Task: estimate the PBE result for a (100)-oriented surface of lanthanum copper oxyselenide (P4/nmm, tetragonal) (slab thickness = 4.0 Å).
Answer: calculated minimum direct band gap 1.212 eV
In experiments on bulk LaCuOSe (P4/nmm), the band gap is 2.8 eV (powder, diffuse reflectance absorption edge).

Task: estimate the PBEsol+D3 result for Al$_{3}$AsPSb (C222$_{1}$, orthorhombic).
Answer: orientationally averaged effective hole mass (harmonic average) 0.243 m_e